Computed values

Formula & Space group & Case & Method & Remark & Result & lab value \\
\hline
beta-O2Sb & C2/c & (001) facet, d_slab = 6.5 Å & GGA-PBEsol & - & vacuum work function 6.31 eV & - \\
NNb & I41md & - & GGA-PBE & - & c44 209.8 GPa; Poisson's ratio from the Hill-averaged bulk and shear moduli 0.203; polycrystalline longitudinal elastic wave velocity v_l 8.764 km/s; shear sound speed (polycrystalline) 5.349 km/s; θ_D from elastic constants 791.9 K & NNb (hexagonal epsilon-NNb, P63/mmc): Poisson's ratio 0.272 (ceramic, 300 K, ultrasonic interferometry), longitudinal speed of sound 8.77 km/s (ceramic, 300 K, ultrasonic interferometry), transverse speed of sound 4.91 km/s (ceramic, 300 K, ultrasonic interferometry), Debye temperature 738 K (ceramic, 300 K, from elastic constants, ultrasonic interferometry) \\
NiSi4Ti & R-3m & - & GGA-PBE & - & near-Fermi-level density of states (DOS, window half-width ≈ 0.2 eV) 0.363 states/eV per atom & - \\
VSnSe4 & P2/m & - & PBE+D3(BJ) & - & cell volume per atom 22.4 Å³ per atom & - \\
MgZnTe2 & P3m1 & (11-20) surface, 8.8 Å film & HSE06@PBE & - & computed bandgap 3.07 eV & - \\
Li3Al2GaO6 & C2/m & - & GGA-PBEsol & - & D_calc 4.265 g/cc; average nearest-neighbour interatomic distance 1.866 Å; lattice parameter a 8.529 Å; b lattice parameter 4.080 Å; lattice parameter c 5.543 Å; β (conventional cell) 103.9 deg & - \\
ordered PtGe0.25Si0.75 & Pm & silver at the platinum position (site 3 of 4), 1 out of 16 & GGA-PBE & doubtful: it includes the strain energy of another functional's geometry & substitution energy E_sub 1.90 eV & - \\
CoCuAl2 & Pmn21 & (100) surface, 8.2 Å film & GGA-PBEsol & - & near-Fermi-level density of states (DOS, window half-width ≈ 0.2 eV) 0.376 states/eV per atom & - \\
Si2CGe & Pmm2 & neutral Si vacancy (next to 2 C), 32-atom cell & r²SCAN & - & near-Fermi-level density of states (DOS, window half-width ≈ 0.4 eV) 0.171 states/eV per atom & - \\
PbPt & P63/mmc & - & GGA-PBEsol & - & cell volume per atom 21.8 Å³ per atom & volume 21.49 Å³/atom (diffraction) \\
InLiO2 & I41/amd & - & r²SCAN & - & computed direct band gap 3.206 eV & - \\
SSeV & - & two-dimensional structure & rSCAN & doubtful & vacuum work function 5.55 eV & - \\